Simulation summary

When A15 Nb3Au is calculated with PET-MAD-S 1.6 (machine-learned potential), the mean atomic volume is 17.8 Å^3/atom. Experimentally, Nb3Au (Pm-3n) has a volume of 17.73 Å³/atom (diffraction).
When cadmium diphosphate in C2/m (P = 3 GPa) is calculated with GGA-PBE, the hole effective mass (harmonic mean over directions) is 1.525 m_e.
We ran r²SCAN on cubic SrVO3 and found that its near-Fermi-level density of states (DOS, window half-width ≈ 0.2 eV) is 0.282 states/eV per atom and its spin polarisation near the Fermi level is 87.55 %.
When HfTi8 in Amm2 ((001) biaxial strain, ε_∥ = +2%, ε_⊥ = 0) is calculated with PET-MAD-S 1.6 (machine-learned potential), the total energy per atom referenced to zero strain is 10.98 meV atom⁻¹ and the average in-plane stress (tensile positive) is 4.822 GPa.